VNi₂Si₂ (I4/mmm) / PBEsol / magnetization M: 0.19 μ_B/atom
Cu₂NiO₂ (R3̄m) / HISS (remark: doubtful: it relaxed to a cell whose proportions differ from the given one's by over 8%) / magnetization M: 0.38 μ_B/atom
Sr₂MnO₃ (Immm), uniaxial strain ∥ [010]: +1% / r²SCAN+rVV10 / magnetization M: 0.59 μ_B/atom
Ta₂VCo (Immm) / optB86b-vdW / magnetization M: 0.08 μ_B/atom
MnCoNiSn (F-43m), on the lattice of MnCoNiAl / HISS / magnetization M: 1.50 μ_B/atom [measured: unstrained MnCoNiSn (F-43m): saturation moment per atom = 1.2 μB (5 K, magnetisation isotherm to 50 kOe)]
V3S4Se2 (P3m1), on the lattice of Sn3S4Se2 / LDA / magnetization M: 0.37 μ_B/atom
Mn₃Ge (I4/mmm) / LDA (remark: not the ground state) / magnetization M: 1.05 μ_B/atom [measured: saturation moment per atom = 0.23 μB (D0_22, 298 K, composition Mn3.4Ge)]
HfCrSi₂C₄ (P3m1) / LDA / magnetization M: 0.23 μ_B/atom
Ti2Nb4CN5 (P3m1) / HSE06 / magnetization M: 0.12 μ_B/atom
SrIrRhO₆ (P312) / AM05 / magnetization M: 0.14 μ_B/atom
Co₂PdPt₅ (I4/mmm), uniaxial strain ∥ [001]: +2.4% / AM05 / magnetization M: 0.75 μ_B/atom
CaNi₄O₈ (R3̄m), uniaxial strain ∥ [0001]: -0.5% / HSE06 / magnetization M: 0.15 μ_B/atom
La2GaFeO6 (R-3) / PBEsol (remark: not the ground state) / magnetization M: 0.50 μ_B/atom
PrIrPt (Imma) / r2SCAN / magnetization M: 0.73 μ_B/atom
CuV₂O₆ (P1̄), uniaxial strain ∥ [001]: -0.5% / rev-vdW-DF2+U / magnetization M: 0.11 μ_B/atom
Sc₃MnIn₂ (P4/mmm) / HSE06 (remark: doubtful: the run may have ended in a false, metastable or unconverged electronic or spin state) / magnetization M: 0.60 μ_B/atom